Computed values

At the r2SCAN level, Sr2LaAgF8 (I4/mmm) shows a theoretical band gap of 3.98 eV. At the r2SCANh level, Tm2Te4O11 (C2/c) (remark: 4f levels left out) shows a theoretical band gap of 4.58 eV. According to HSE06, GeSi₇ (#215) has a theoretical band gap of 0.96 eV. At the r2SCAN level, CaNiSi₂O₆ clinopyroxene shows a theoretical band gap of 3.42 eV. At the HSE06 level, Ag₂In₂GeS₆ (#9) shows a theoretical band gap of 2.07 eV. As measured, it has an optical gap of 2.0 eV (single crystal, 200 K). At the HSE06 level, CaTe (F-43m) shows a theoretical band gap of 3.85 eV. In the lab, CaTe (Fm-3m) shows an optical gap of 4.1 eV. At the HSE06 level, TeSe2 (P-3m1) shows a theoretical band gap of 0.33 eV. At the DD-r2SCANH with spin-orbit coupling level, stannite CuZn₂InS₄ (#121) shows a theoretical band gap of 2.25 eV. According to r2SCAN+U, SrCaCu(PO4)2 (P-1) has a theoretical band gap of 2.54 eV. According to HSE06, Bi₄(P₂Se₆)₃ (#2) has a theoretical band gap of 2.04 eV. At the HSE06 level, La₄Ti₃O₁₂ (#148) shows a theoretical band gap of 4.56 eV. Measurements on it find a band gap of 3.9 eV (powder, diffuse reflectance). According to r2SCAN, Rh₂VSn (#139) has a theoretical band gap of 0.00 eV. At the HSE06 level, ErSiO (#164) (remark: 4f levels left out) shows a theoretical band gap of 0.00 eV. At the r2SCAN+U level, mullite-type Bi₂Ga₂Al₂O₉ shows a theoretical band gap of 3.54 eV. According to r2SCAN, YCu2Sn2 (P4/nmm) has a theoretical band gap of 0.00 eV. At the G0W0 with spin-orbit coupling level, zinc-blende gallium mononitride (#216) shows a theoretical band gap of 3.32 eV. In the lab, it shows a band gap of 3.3 eV (zincblende, 0 K). At the G0W0 with spin-orbit coupling level, Ti₉GeO₂₀ (#12) shows a theoretical band gap of 3.39 eV. At the r2SCAN level, Y4Al2O9 (P21/c) shows a theoretical band gap of 5.04 eV. According to HSE06, Bi5O7(NO3) (P21/c) has a theoretical band gap of 3.91 eV. According to TASK, TiSn₂O₆ (#136) has a theoretical band gap of 2.73 eV. According to HSE06, RbNaTa₂O₆ (#38) has a theoretical band gap of 3.66 eV. According to DD-RSH-CAM with spin-orbit coupling, Mg2ZnAs2 (P3m1) has a theoretical band gap of 1.13 eV. At the HSE06 level, Ga₃PSe₃ (#31) shows a theoretical band gap of 1.66 eV. According to DD-r2SCANH with spin-orbit coupling, TaVO5 (Pnma) has a theoretical band gap of 4.39 eV. According to HSE06, Mg₃In₂Se₆ (#164) has a theoretical band gap of 1.54 eV. According to r2SCAN+rVV10, HfTeS (#156) has a theoretical band gap of 0.00 eV. At the HSE06 level, ZnHfO3 (R-3c) shows a theoretical band gap of 5.25 eV. At the HSE06 level, Cd₃BeTe₄ (#121) shows a theoretical band gap of 2.07 eV. According to an optimally tuned hybrid with spin-orbit coupling, chalcopyrite copper gallium ditelluride has a theoretical band gap of 1.16 eV. In experiments on it, the band gap is 1.24 eV (chalcopyrite). At the HSE06 level, BaBe2(BO3)2 (Fddd) shows a theoretical band gap of 7.37 eV. At the r2SCAN+rVV10 level, beta-dialuminium titanium pentaoxide (#63) shows a theoretical band gap of 3.46 eV. At the HSE06 level, CaInBr3 (Cmcm) shows a theoretical band gap of 3.87 eV.